DFT results

1. MgCdSn2O4 (magnesium cadmium tin oxide) (No. 6): PBE+D3(BJ) lattice constant a 5.048 Å, lattice constant b 3.517 Å, lattice constant c 7.618 Å, density 5.501 g/cm³, mean distance to the nearest neighbour 2.086 Å, β of the conventional cell 102.1 °
2. cadmium metastannate (No. 8): DFT (r2SCAN) volume 12.6 Å³/atom
3. Ge2PtS3Se3, ultrathin sheet, strained +2% along both in-plane axes: DFT (PBE) energy relative to the unstrained cell 8.590 meV/atom, mean in-plane stress, positive in tension 1.899 N/m
4. MgHg2SnO5 (magnesium mercury tin oxide) (No. 156): r2SCAN+D3(BJ) formation energy -1.10 eV/atom
5. LuScSi2O7 (No. 5), (001) biaxial strain, ε = +1.5%: MACE-MPA-0 (machine-learned potential) volume 12.4 Å³/atom
6. MgSnO2 (Imma): DFT (PBE) calculated smallest direct gap 2.046 eV
7. Sb3InSe2Te4, ultrathin sheet: DFT (PBE) (remark: doubtful) electron affinity 4.44 eV
8. Cu2InGaO4 (copper indium gallium oxide) (No. 51), +4.5% uniaxial deformation along [001]: DFT (PBE) (remark: doubtful: the gap is so narrow that the bands may be inverted) hole mass (harmonic mean over directions) 1.504 m_e
9. GeSi2O6 (No. 5): DFT (PBE) volume 13.7 Å³/atom
10. Mg2ZnSi2 (P2/c): DFT (PBEsol) (remark: doubtful) density of states within about 0.2 eV of the Fermi level 0.205 states/eV per atom
11. Cs4SnTeS3 (No. 44), Cm site ordering, fraction of unlike pairs = 33%: DFT (PBEsol) density 4.032 g/cm³, mean distance to the nearest neighbour 2.937 Å, lattice constant a 9.857 Å, lattice constant b 10.26 Å, lattice constant c 14.24 Å
12. CdHgSTe (No. 25): DFT-LDA shear modulus (Hill average) 14.38 GPa, Young's modulus (Hill average) 39.62 GPa, Poisson's ratio (Hill average) 0.377, longitudinal speed of sound in a polycrystal 3.280 km/s, transverse speed of sound in a polycrystal 1.455 km/s, elastic Debye temperature 159.3 K
13. LaBiAl2O6 (lanthanum bismuth aluminum oxide) (No. 164): DFT (r2SCAN) calculated band gap 2.59 eV
14. InBN2 (R3): PET-OMAD-S (machine-learned potential) formation energy -0.19 eV/atom
15. SiGe7 (P-43m): DFT-LDA lowest optical phonon at the zone centre (negative if imaginary) 77.88 cm⁻¹
16. Zr2N (zirconium nitride) (No. 136), (001) biaxial strain, ε = -1.5%: PET-OMat-S (machine-learned potential) energy relative to the unstrained cell 7.218 meV/atom, mean in-plane stress, positive in tension -4.492 GPa
17. Rb2AgCrF6 (rubidium silver chromium fluoride) (No. 225): SevenNet-0 (machine-learned potential) volume 17.1 Å³/atom
18. MnFeIn4O8 (manganese iron indium oxide) (No. 216), (001) biaxial strain, ε = +2%: PW91 (remark: not the ground state) magnetic moment 0.65 μB/atom
19. molybdenum phosphide (No. 194), (0001) biaxial strain, ε = +1%: DFT-LDA density of states at the Fermi level 0.411 states/eV per atom, mean Fermi velocity 6.165 10⁵ m/s, energy relative to the unstrained cell 3.761 meV/atom, mean in-plane stress, positive in tension 3.977 GPa
20. alpha-bismuth ferrite, under an applied pressure of 15 GPa: DFT (r2SCAN) calculated smallest direct gap 1.677 eV
21. CsCl (P63/mmc): RPBE+D3 (remark: doubtful: it includes the strain energy of another functional's geometry) energy relative to the rocksalt structure 80.77 meV/atom
22. R-niobium(V) oxide, +2% biaxial strain parallel to (001), zero out-of-plane strain: DFT (PBE) mean in-plane stress, positive in tension 7.777 GPa
23. Nb2CrN3 (niobium chromium nitride) (No. 187): DFT (PBEsol) density 7.978 g/cm³, mean distance to the nearest neighbour 2.122 Å, lattice constant a 2.914 Å, lattice constant c 15.84 Å, mean distance from the Cr site to its 6 nearest neighbours 2.075 Å
24. bismuth(III) selenide (No. 62), (010) biaxial strain, ε = -1.6%: GFN1-xTB (tight binding) volume 24.8 Å³/atom [lab value: unstrained Bi2Se3 (Pnma): volume 28.11 Å³/atom (diffraction)]